## IrCo$_3$Ag$_4$Te$_8$ [R$\bar{3}$m, #166], -3% biaxial strain parallel to (0001)
HSE06 hybrid DFT results
mean atomic volume: 24.6 Å3/atom

## IrPd2NiSi4 [Pm]
vdW-DF3-opt1 results
mean atomic volume: 14.0 Å3/atom

## Sc2Rh4ZnIn [R-3m]
PET-OMat-S (machine-learned potential) results
mean atomic volume: 16.0 Å3/atom

## Zr2PtNi3Si4 [P-4m2]
HSE06 hybrid DFT results
mean atomic volume: 14.0 Å3/atom

## Nb$_5$Ti$_2$ [R$\bar{3}$m, #166]
MACE-MPA-0 (machine-learned potential) results
mean atomic volume: 18.0 Å3/atom

## Al$_5$Co$_4$Ru [Cmmm, #65], -0.8% biaxial strain parallel to (001)
r2SCAN meta-GGA results
mean atomic volume: 11.6 Å3/atom

## C5H3Cl2N [Fmm2]
HSE06+D3(BJ) results
mean atomic volume: 13.8 Å3/atom

## ordered MgS$_{0.5}$Te$_{0.5}$ [Pmc2$_1$, #26]
AM05 results
mean atomic volume: 28.2 Å3/atom

## SnMoS$_4$ [Pmmn, #59]
rev-vdW-DF2 results
mean atomic volume: 20.5 Å3/atom

## HfPdCuIn [F-43m]
DFT (PBEsol) results
mean atomic volume: 16.5 Å3/atom

## YCaSe$_2$ [Fd$\bar{3}$m, #227]
DFT (PBEsol) results
mean atomic volume: 23.9 Å3/atom

## Au$_2$Li [Fd$\bar{3}$m, #227]
OFR2 results
mean atomic volume: 18.8 Å3/atom

## NiGe$_2$ (nickel digermanide) [C2/m, #12]
PET-OMat-S (machine-learned potential) results
mean atomic volume: 15.5 Å3/atom

## CAl4Cl6O [R3m]
DFT-LDA results
mean atomic volume: 23.5 Å3/atom

## C$_6$H$_6$O$_4$ [P2$_1$, #4], at p = 4 GPa
r2SCAN+D3(BJ)-ATM results
mean atomic volume: 7.8 Å3/atom
observed: C6H6O4 (P21) at ambient pressure: volume 9.73 Å³/atom (173 K, diffraction)

## Pt$_2$Cr [Cmcm, #63]
r2SCAN meta-GGA results
mean atomic volume: 14.9 Å3/atom

## RhLiSe$_2$ [P$\bar{3}$m1, #164], at p = 8 GPa
r2SCAN+rVV10 results
mean atomic volume: 16.1 Å3/atom

## Nb$_2$TaCr$_2$N$_5$ [P1, #1]
PET-OMat-S (machine-learned potential) results
mean atomic volume: 10.1 Å3/atom

## Y3CuSe6 [P-1]
N12 results
mean atomic volume: 24.2 Å3/atom

## Al$_5$GaP$_4$Sb$_2$ [Cm, #8]
DFT (PBEsol) results
mean atomic volume: 22.9 Å3/atom

## AlCuZr [Imma, #74]
HISS results
mean atomic volume: 16.4 Å3/atom

## Nb2Sn3Se10 [C2/m]
r2SCAN+D3(BJ) results
mean atomic volume: 25.5 Å3/atom

## C$_{51}$H$_{33}$Cl$_3$O$_4$S$_4$ [P1, #1], at p = 2 GPa
r2SCAN+D3(BJ)-ATM results
remark: doubtful: the cell isn't fully relaxed
mean atomic volume: 9.7 Å3/atom
observed: C51H33Cl3O4S4 (P1) at ambient pressure: volume 11.00 Å³/atom (150 K, diffraction)

## COTe [R3m, #160]
vdW-DF3-opt1 results
mean atomic volume: 25.6 Å3/atom